| Crystal | Space group | System | experimental value | Method | Remark | Result |
|---|---|---|---|---|---|---|
| monoclinic Hg₄BiS₂Cl₅ | #4 | Pb(Hg) center (site 2 of 4), 1 of 8 replaced | undoped Hg4BiS2Cl5 (P21): band gap = 2.52 eV (powder, diffuse reflectance) | GW (G₀W₀@PBE) | - | calculated widest gap in the density of states around E_F 3.435 eV; calculated energy of the lowest unoccupied state relative to the highest occupied state 3.435 eV |
| monoclinic ScSb₅Se₃Te₆ | #8 | - | - | rVV10 | - | formation energy -0.38 eV atom⁻¹ |
| Pb2CdS2Se | I4/mmm | - | - | DFT-LDA | - | mean density of states in a window of roughly ±0.4 eV centred on E_F 0.156 states/eV per atom |
| hexagonal intermetallic YAg₆Al₄ | #187 | In(Ag) center (11-fold site), 1 of 18 replaced | - | HSE06 hybrid DFT | doubtful | mean density of states in a window of roughly ±0.4 eV centred on E_F 0.233 states/eV per atom |
| monoclinic K₃Ba₆BiSb₂O₃ | #12 | - | - | SevenNet-l3i5 (machine-learned potential) | - | cell volume per atom 31.9 Å³ per atom |
| orthorhombic PtS₂ (platinum disulfide) | #61 | sheet, 1-layer-thick film | - | rev-vdW-DF2 | - | conduction band minimum below the vacuum level 3.95 eV |
| orthorhombic CeSI (cerium sulfide iodide) | #61 | (001) facet, 11.1 Å thick | - | DFT (PBEsol) | - | mean NN distance 2.833 Å; film thickness measured between the outermost atomic centers 10.39 Å; shortest interatomic distance d_min 2.572 Å |
| B1 uranium arsenide | - | La(U) center, 1 of 16 replaced | - | rVV10 | - | mean density of states in a window of roughly ±0.4 eV centred on E_F 2.447 states/eV per atom; spin polarization P close to the Fermi level 76.62 %; total spin magnetic moment of the cell 37.89 μ_B; max. atomic spin moment m_s 2.174 μ_B |
| rhombohedral Sc₂Te₃ (scandium(III) telluride) | #148 | (10-10) facet, 8.1 Å thick | - | HSE06 hybrid DFT | - | surface energy σ 0.52 J/m2 |
| cubic intermetallic VCr₂Mn | #216 | - | - | SevenNet-l3i5 (machine-learned potential) | - | cell volume per atom 11.7 Å³ per atom |
| Hf2TaRu | P4/mmm | - | - | r2SCAN meta-GGA | - | cell length a 3.220 Å; lattice parameter c 7.099 Å; crystallographic density D_x 14.42 g cm⁻³; mean NN distance 2.840 Å; shortest interatomic distance d_min 2.791 Å |
| TiFe2Si | Fm-3m | (110) surface, 9.9 Å film | - | DFT-LDA | - | WF 4.70 eV |
| VNbO4 | C2/c | (010) surface, 10.0 Å film | - | DFT (PBEsol) | - | surface energy σ 0.49 J/m2 |
| cubic intermetallic Ti₃Pd | #223 | Ta(Ti) center, 1 of 24 replaced | - | r2SCAN+SOC | - | mean density of states in a window of roughly ±0.4 eV centred on E_F 1.194 states/eV per atom |
| V | Pm-3n | (001) surface, 6.5 Å film | V (Im-3m): work function = 4.1 eV | DFT-LDA | - | WF 4.53 eV |
| orthorhombic Mg₂NiO₄ (magnesium nickel oxide) | #65 | - | - | r2SCAN meta-GGA | - | cell volume per atom 9.9 Å³ per atom |
| (001) tetragonal intermetallic MoNi₂ surface | #139 | 21.5 Å thick | - | DFT-LDA | - | mean density of states in a window of roughly ±0.2 eV centred on E_F 1.044 states/eV per atom |
| tetragonal NaAg₂PS₄ | #121 | - | - | DFT (PBEsol) | - | formation energy -0.45 eV atom⁻¹ |
| trigonal RuPd₂O₆ (ruthenium palladium oxide) | #162 | - | - | SCAN | - | total magnetic moment per atom 0.22 Bohr magnetons per atom |
| orthorhombic intermetallic Pd₃Cu₁₃ | #38 | - | - | r2SCAN meta-GGA | - | mean density of states in a window of roughly ±0.4 eV centred on E_F 0.291 states/eV per atom |
| hexagonal lanthanum bromide | - | - | band gap = 5.3 eV | DFT-LDA | - | calculated electronic band gap 3.12 eV |
| tetragonal MgAg₂SiS₄ | #121 | - | - | MACE-MPA-0+D3(BJ) (machine-learned potential) | - | G_H 12.37 GPa; modulus of elasticity (Hill average) 34.85 GPa; elastic modulus C11 74.29 GPa; elastic modulus C12 58.74 GPa; elastic modulus C13 57.23 GPa; elastic modulus C33 74.98 GPa |
| tetragonal Y₂SbTe | #123 | As(Sb) center, 1 of 8 replaced | - | r2SCAN meta-GGA | - | cell length a 4.357 Å; lattice parameter c 6.157 Å; mean distance between the dopant and its 6 nearest neighbours 2.955 Å; change in cell volume per atom -1.104 % |
| MgZn2S3 | I-4m2 | As substituting for S (next to 4 Zn), 6.67% As | - | r2SCAN meta-GGA | - | total spin magnetic moment of the cell 1 μ_B; max. atomic spin moment m_s 0.330 μ_B |
| (100) tetragonal SrIrBN surface | #129 | 13.1 Å thick | - | DFT (PBEsol) | - | WF 3.68 eV |
| Mo₂SSeTe₂ | - | V(Te)× center (site 2 of 2) in a sheet, cell size N_atoms = 36 | - | N12-SX | doubtful | E_vac − E_VBM 5.44 eV |
| trigonal In₃Al₂GaSb₆ (indium aluminum gallium antimonide) | #157 | - | - | DFT (PBEsol) | - | G_H 23.69 GPa; modulus of elasticity (Hill average) 60.75 GPa; highest zone-center phonon frequency of the computed cell 298.2 cm⁻¹; mixing enthalpy with respect to P3m1 InGaSb₂ and P3m1 InAlSb₂ 1.538 meV atom⁻¹; Poisson's ratio (Voigt–Reuss–Hill average) 0.282; calculated Vickers hardness (empirical relation) 3.577 GPa |
| tetragonal Ni₉Zn₂Sb (nickel zinc antimonide) | #123 | V(Sb)× center, cell size N_atoms = 48 | - | r2SCAN meta-GGA | - | average displacement of first-nearest-neighbor atoms away from the defect site -0.086 Å; maximum displacement of a host atom from its unrelaxed position 0.110 Å |
| tetragonal LaRuGe (lanthanum ruthenium germanide) | #129 | - | - | DFT (PBEsol) | - | cell length a 4.291 Å; lattice parameter c 6.971 Å; crystallographic density D_x 8.090 g cm⁻³; mean NN distance 2.687 Å; average distance from La to its 10 nearest neighbors 3.182 Å |
| FeB4O7 | Cmcm | - | - | r2SCAN+rVV10 | - | max. atomic spin moment m_s 3.508 μ_B |
| ScAl2B3N6 | Cm | - | - | HSE06 hybrid DFT | - | cell length a 10.98 Å; b 2.867 Å; lattice parameter c 6.659 Å |
| TaMoS2Se2 | Pmc21 | sheet, 4 layers | - | r2SCAN+D3(BJ) | - | calculated electronic band gap 0.00 eV |